Simulation summary

crystal  space group  system  theory  remark  calculated direct band gap [eV]  experiment
skutterudite CoAs₃  -  based on the r2SCAN crystal structure  HSE06 with spin-orbit coupling  -  0.64  band gap = 0.18 eV (polycrystal, approximate, thermal activation, hot-pressed, Hall coefficient vs temperature)
matlockite-type BaClF  -  -  r2SCANh  -  6.72  -
rhombohedral RbClO₃  R3m  -  DFT-LDA  -  4.85  -
trigonal Bi₂Cs₃Br₉  -  -  BEEF-vdW  -  2.69  optical gap = 2.6 eV (trigonal layered perovskite derivative, powder, UV-vis diffuse reflectance)
orthorhombic Si₂ON₂  Cmc2₁  -  r2SCANh  -  6.44  -
monoclinic AuRbCl₄  C2/c  using the r2SCAN-rVV10 relaxed structure  evGW0  -  4.79  -
Si  -  based on the r2SCAN crystal structure  TASK  -  2.78  smallest direct gap = 3.35 eV (298 K, unstrained, E0' transition at zone centre)
CsDyCdSe3  Cmcm  on the r2SCAN+rVV10 structure  DD-r2SCANH  4f levels left out  3.79  band gap = 2.57 eV (single crystal, (010) face)
tetragonal WOCl₄  I4  -  B3LYP  it relaxed far from the starting structure  3.44  -
Ruddlesden–Popper Sr3Ti2O7  I4/mmm  on the r2SCAN structure  DD-r2SCANH with spin-orbit coupling  -  4.35  -
orthorhombic YF3  Pnma  -  revPBE  -  7.59  -
NaI  Fm-3m  -  HSE  -  4.65  band gap = 5.9 eV (300 K, Tl-activated scintillator)
alpha-MnS  Fm3̄m  based on the r2SCAN crystal structure  LC-ωPBE  -  8.42  -
orthorhombic RbPSe₆  Pca2₁  -  MS2  -  2.26  -
monoclinic HfO2  P21/c  on the r2SCAN structure  HISS  -  6.59  smallest direct gap = 5.61 eV (monoclinic, powder, 300 K, diffuse reflectance)
B-type Sm₂O₃  -  -  BEEF-vdW  4f levels left out  3.98  Sm2O3 (B-form, C2/m): optical gap = 5.04 eV (film, 298 K, UV absorption edge)
monoclinic InRbS₂  C2/c  -  revTPSS  -  2.39  -
monoclinic InSb₂S₄Cl  C2/m  using the r2SCAN-rVV10 relaxed structure  PBEsol-1/2  -  2.40  band gap = 1.8 eV (UV-vis diffuse reflectance)
monoclinic CdSiO₃  P2₁/c  -  B3LYP  -  4.64  band gap = 5.1 eV (powder, 10 K, synchrotron UV-VUV luminescence excitation edge)
Sr2SnSe5  P21212  -  revPBE+D3  -  0.97  -
monoclinic SmNaP₂S₆  P2₁/c  based on the r2SCAN crystal structure  DD-RSH-CAM  4f levels left out  4.49  -
zinc-blende GaP  F-43m  on the r2SCAN structure  PBE0  -  3.44  smallest direct gap = 2.78 eV (E0 end point of the alloy series)
columbite Nb₂NiO₆  -  -  rev-vdW-DF2  -  1.28  band gap = 2.2 eV (columbite-type orthorhombic)
antifluorite Na₂Te  -  using the r2SCAN-rVV10 relaxed structure  r2SCAN0  -  3.89  -
tetragonal perovskite TiPbO₃  -  -  AM05  -  2.90  -
SrSeO4  P21/c  -  GGA-PBEsol  -  3.71  -
orthorhombic NaB₁₅  Imma  -  HSE06+D3  -  0.45  -
orthorhombic ZnBi₂B₂O₇  Pba2  based on the r2SCAN crystal structure  G0W0 from r2SCAN, plus r2SCAN's shift by spin-orbit coupling  -  4.26  -
hexagonal BiTeCl  P6₃mc  -  DFT-LDA  -  1.00  band gap = 0.7 eV (polar hexagonal layered, optical spectroscopy)
CsCl-type CsAu  Pm-3m  -  GGA-PBE  -  1.78  -
rhombohedral K₂MgC₂O₆  R3̄m  -  vdW-DF-cx  -  4.13  -
thenardite (Na₂SO₄)  Fddd  -  HSEsol  -  7.12  -